DFT results

Compound, Symmetry, Method, Remark, Calculated band gap [eV], measured
perovskite KZnF3, Pm-3m, DFT-HSE06, -, 6.41, -
Ba3Ge5, Cmcm, DFT (LDA), -, 0.00, -
chalcopyrite copper gallium sulfide, -, DD-r²SCANH with spin-orbit coupling, -, 2.24, band gap 2.49 eV
RbTa(PO4)2, C2/m, DFT-HSE06, -, 5.12, -
intermetallic GdNi2Sn, Pmma, DFT-r2SCAN, -, 0.00, -
Ga2SiS, I-42d, G0W0 with spin-orbit coupling, -, 2.25, -
barium manganate (BaMnO4), Pnma, r²SCANh, -, 1.23, -
TlAg3Ga20S32 (thallium silver gallium sulfide), I-42m, DFT-HSE06, -, 1.88, -
InGaSeS, R3m, G0W0 with spin-orbit coupling, -, 2.03, -
SrAg26F27 (strontium silver fluoride), Fm-3m, DFT-r2SCAN, -, 0.00, -
intermetallic Y2Ni2Cu15, C2/m, DFT-r2SCAN, -, 0.00, -
foordite tin niobate, -, an optimally tuned hybrid with spin-orbit coupling, -, 3.05, "optical gap 2.33 eV (roughly, with about 2.45 eV in most powders from a flux, at an unstated temperature, by diffuse reflectance)"
Lu2Se2S, R-3m, DFT-HSE06, -, 2.24, -
DyBiSe3 (dysprosium bismuth selenide), Pnma, DFT-HSE06, 4f levels left out, 1.91, -
intermetallic Mg5Cd2In5, C2/m, DFT-r2SCAN, -, 0.00, -
Ag7MgAu8F32 (silver magnesium gold fluoride), I422, PBE0, -, 0.00, -